Calculated properties

Ta2SiP (P4mm), in the W2SiP lattice; HSE12s; computed bandgap energy: 0.00 eV
Ba3SrZn2As2Sb2 (Pm); evGW@r2SCAN; computed bandgap energy: 1.10 eV
Ag-Cu-Al compound AgCu3Al4 (Cmmm); DFT-LDA; computed bandgap energy: 0.00 eV
magnesium silver chloride MgAgCl3 (R-3), (0001)-plane biaxial strain: +4.5%; r2SCAN0; computed bandgap energy: 5.67 eV
VZrS3Te (P3m1), in the HfZrS3Te lattice; HSE06+D3(BJ); computed bandgap energy: 0.00 eV
hafnium molybdenum boride HfMoB2 (Amm2); HSE06 hybrid DFT; computed bandgap energy: 0.00 eV
PdTe2 (P-3m1); PBEsol+DMFT; computed bandgap energy: 0.00 eV [measured: band gap 0 eV (C6, a metal, no gap)]
yttrium indium oxide YInO3 (Pna21), in the BiInO3 lattice; PBEsol0; computed bandgap energy: 4.25 eV [measured: unstrained YInO3 (P63cm): band gap 3.8 eV (powder, diffuse reflectance edge)]
ordered AuGaS0.5Se1.5 (C2); HSE06 hybrid DFT; computed bandgap energy: 1.37 eV
ZrS2 (R-3m); r2SCAN+D3(BJ); computed bandgap energy: 1.08 eV [measured: ZrS2 (P-3m1): band gap 1.82 eV]
SrS2 (I4/mcm); DD-PBE0; computed bandgap energy: 2.60 eV [measured: SrS2 (C2/c): band gap 2.47 eV (nanostructure, diffuse reflectance)]
barium copper zinc arsenide BaCuZnAs2 (I-4m2); HISS+SOC; computed bandgap energy: 0.00 eV